DFT results

ZrVTiS6, two-dimensional structure by revPBE → magnetic moment per atom 0.11 μB/atom
Fe3SSe2 [P6_3/mmc, no. 194] by DFT-PBE → magnetic moment per atom 1.17 μB/atom
OsZnBa2O6 [Fm-3m, no. 225], at a pressure of 3 GPa by WC → magnetic moment per atom 0.19 μB/atom
MnN (manganese mononitride) [I-4m2, no. 119], +0.75% isotropic strain within the (001) plane by DFT-PBE → magnetic moment per atom 0.00 μB/atom
Co4NbTi [F-43m, no. 216] by TPSS → magnetic moment per atom 0.15 μB/atom
Fe3RbF10 [I-42m, no. 121] by DFT (r2SCAN) → magnetic moment per atom 0.00 μB/atom
Ni2CoMn [Pmmm, no. 47], fixed MnCoPt2 cell by DFT-PBE → magnetic moment per atom 0.00 μB/atom
Ti2MnCdO6 [R-3, no. 148], R-3 configuration, 0% heteroatomic pairs by RPBE (remark: not the ground state) → magnetic moment per atom 0.50 μB/atom
PdAg3Co2Sn2 [Pm] by DFT-PBE → magnetic moment per atom 0.38 μB/atom
TiTaCo6 [P4/mmm], +4.5% biaxial strain in the (100) plane, other dimensions held by WC → magnetic moment per atom 0.57 μB/atom
Ni (nickel) [I4/mmm, no. 139], at a pressure of 8 GPa by WC → magnetic moment per atom 0.57 μB/atom; vs experiment: Ni (Fm-3m) at ambient pressure: saturation moment per atom 0.606 μB (extrapolated to 0 K)
MgGdIr4 [F-43m], on the lattice of MgGdNi4 by DFT-PBEsol → magnetic moment per atom 1.15 μB/atom
Ag3Ni2Co [Cm, no. 8], fixed CoNi2Cu3 cell by DFT-PBEsol → magnetic moment per atom 0.32 μB/atom
rock-salt chromium nitride by DFT-PBE (remark: not the ground state) → magnetic moment per atom 1.22 μB/atom
C15 ZrFe2 [Fd-3m] by RPBE → magnetic moment per atom 1.07 μB/atom; vs experiment: saturation moment per atom 1.07 μB (C15)
CaIrO3 (calcium iridate) [Cmcm, no. 63], at a pressure of 4 GPa by DFT (r2SCAN) (remark: doubtful) → magnetic moment per atom 0.20 μB/atom; vs experiment: CaIrO3 (Cmcm) at ambient pressure: saturation moment per atom 0.008 μB (polycrystal, 5 K, SQUID magnetometry)
Ni2FeGe [P4/mmm, no. 123], -2% isotropic strain within the (001) plane by DFT-PBE (remark: not the ground state) → magnetic moment per atom 0.60 μB/atom
HfVO4 [Pc], +0.75% biaxial strain in the (010) plane by DFT-PBEsol → magnetic moment per atom 0.17 μB/atom
RuZrSr2O6 [P4/mmm, no. 123], at a pressure of 4 GPa by DFT-PBE (remark: doubtful) → magnetic moment per atom 0.19 μB/atom
VTl5O4 [Pmn2_1, no. 31] by PBE+U → magnetic moment per atom 0.00 μB/atom
NiRb2O2 [I4/mmm, no. 139] by WC → magnetic moment per atom 0.40 μB/atom
FeZrCaSrO6 [F-43m, no. 216] by DFT-PBE → magnetic moment per atom 0.20 μB/atom
MnGeO3 (manganese metagermanate) [R3c, no. 161], at a pressure of 5 GPa by DFT-PBEsol (remark: not the ground state) → magnetic moment per atom 1.00 μB/atom
NiPtCo2 [Pmmm, no. 47] by r²SCAN+rVV10 → magnetic moment per atom 1.26 μB/atom
Ti3Mn3Sn2 [P-6m2], +1% uniaxial strain along [0001], other dimensions held by DFT-PBE (remark: doubtful) → magnetic moment per atom 0.69 μB/atom
Ni6FeMn [P4/mmm, no. 123] by WC → magnetic moment per atom 1.19 μB/atom
CsCoPO4 [P21] by PBE+U → magnetic moment per atom 0.00 μB/atom
LiAsCr4O8 [I-4m2], +1% biaxial strain in the (001) plane by revPBE → magnetic moment per atom 0.00 μB/atom
CuCoRu2 [Pmm2, no. 25] by DFT (r2SCAN) → magnetic moment per atom 0.62 μB/atom
L12 NiFe3 by SCAN → magnetic moment per atom 2.16 μB/atom
GaFe3 [Pm-3m, no. 221], fixed Fe3Si cell by DFT (r2SCAN) → magnetic moment per atom 1.77 μB/atom
ReMoS4 [P-6m2, no. 187] by DFT (LDA) → magnetic moment per atom 0.00 μB/atom